Simulation summary

Compound & Space group & Case & Functional & Result & measured \\
\hline
ScSCl & Pmmn, #59 & 2D slab, 1 layer thick & HSE06+D3 & theoretical lowest direct band-gap energy E_dir 3.281 eV; harmonic mean of the directional hole effective masses 0.445 m_e & - \\
Sr2NbN3(0 0 1) surface & C2/c, #15 & 12.5 Å slab & sX-LDA & theoretical lowest direct band-gap energy E_dir 2.400 eV & - \\
RhTaO4(0 0 1) surface & P2/c, #13 & 7.7 Å slab & GW (G₀W₀@r2SCAN) & theoretical lowest direct band-gap energy E_dir 2.039 eV & - \\
SrHgO2 & - & (11-20) slab, ~12 Å thick, outermost Hg replaced by Zn & HSE06 & theoretical lowest direct band-gap energy E_dir 3.908 eV & - \\
Li4BaAs2(11-20) surface & R-3m, #166 & 11.1 Å slab & HISS & theoretical lowest direct band-gap energy E_dir 1.812 eV & - \\
Cd5Se3Te2 & I-4m2 & (100) surface, 8.8 Å film & rMS-RPBEl & theoretical lowest direct band-gap energy E_dir 1.456 eV & CdSe0.6Te0.4 (hexagonal, P63mc): band gap = 1.55 eV (film, optical absorption) \\
Ba3In2O4S2 & I4/mmm, #139 & - & optPBE-vdW & theoretical lowest direct band-gap energy E_dir 0.443 eV & - \\
In6N3PAs2(10-10) surface & P31m, #157 & 11.5 Å slab & HSE06 & theoretical lowest direct band-gap energy E_dir 0.383 eV & - \\